- Ni₇CoGe₄Si₄ (space group Pm), under biaxial strain of +1% in the (010) plane: DFT (PBEsol) mean atomic volume 12.5 Å^3/atom
- CuSbTe2 (space group R3m), at 6 GPa: PET-MAD-S 1.6 (machine-learned potential) mean atomic volume 23.7 Å^3/atom
- Pb₂HfBa₃O₉ (space group P4/mmm): MACE-MPA-0 (machine-learned potential) mean atomic volume 15.9 Å^3/atom
- WZ indium phosphide: DFT (PBE) mean atomic volume 26.4 Å^3/atom; vs lab value: InP (F-43m): volume 25.27 Å³/atom (diffraction)
- ordered Cd₀.₅Zn₀.₅SiO₃ (space group R3), under biaxial strain of +1.5% in the (0001) plane: DFT (PBEsol) mean atomic volume 10.0 Å^3/atom
- pyrochlore lanthanum dititanate (space group Fd3̄m): DFT (PBEsol) mean atomic volume 12.6 Å^3/atom; vs lab value: La2Ti2O7 (P21): volume 12.65 Å³/atom (diffraction)
- Cr₃SiO₈ (space group Pmmm), under uniaxial strain of +0.8% in the [001] direction: DFT (PBE) mean atomic volume 9.3 Å^3/atom
- Co2HgCd (space group Fm-3m): MACE-MPA-0 (machine-learned potential) (remark: not the ground state) mean atomic volume 15.6 Å^3/atom
- HfAl₄GeSi₂O₁₄ (space group Cm): r2SCAN meta-GGA mean atomic volume 10.8 Å^3/atom
- Co₅Fe₂ (space group I4/mmm): PET-OMat-S (machine-learned potential) mean atomic volume 11.1 Å^3/atom
- magnesium germanium nitride (MgGeN₂) (space group P3m1), under biaxial strain of -0.5% in the (0001) plane: PET-MAD-S 1.6 (machine-learned potential) mean atomic volume 11.9 Å^3/atom
- trigonal tellurium (space group P3₁21): PBE+D3(BJ) mean atomic volume 32.1 Å^3/atom; vs lab value: volume 33.99 Å³/atom (diffraction)
- VW₄N₅ (space group I4/m), at 3 GPa: DFT (PBEsol) mean atomic volume 9.8 Å^3/atom
- MnSrSi₃O₉ (space group P6̄c2): PBE+U mean atomic volume 12.9 Å^3/atom
- LuLaTe6 (space group Amm2), +1.2% uniaxial strain along [100]: PBE+D3(BJ) mean atomic volume 29.8 Å^3/atom
- InScAl2N4 (space group P-42m): r2SCAN meta-GGA mean atomic volume 12.5 Å^3/atom
- CuPdLa₂Sb₄ (space group P4̄m2), under biaxial strain of -3% in the (001) plane: DFT (PBEsol) mean atomic volume 23.9 Å^3/atom
- SnSi₂Ge₃ (space group I4̄m2), under biaxial strain of +0.75% in the (001) plane: DFT-LDA mean atomic volume 23.2 Å^3/atom
- KCaZrTaO6 (space group F-43m), at 4 GPa: SevenNet-l3i5 (machine-learned potential) mean atomic volume 13.5 Å^3/atom
- titanium nitride (TiN) (space group P6₃/mmc): GFN1-xTB (tight binding) mean atomic volume 9.8 Å^3/atom; vs lab value: TiN (Fm-3m): volume 9.51 Å³/atom (diffraction)
- wurtzite ZnSe (space group P63mc): DFT-LDA mean atomic volume 21.5 Å^3/atom; vs lab value: volume 22.39 Å³/atom (diffraction)
- ordered Na₀.₅Li₀.₅Ta₀.₅Nb₀.₅O₃ (space group R3), under uniaxial strain of +3.6% in the [0001] direction: DFT (PBE) mean atomic volume 12.9 Å^3/atom
- HfZrTiO6 (space group P3m1): SevenNet-0 (machine-learned potential) mean atomic volume 10.6 Å^3/atom
- LiLaW2O8 (space group I-4): DFT (PBEsol) mean atomic volume 13.2 Å^3/atom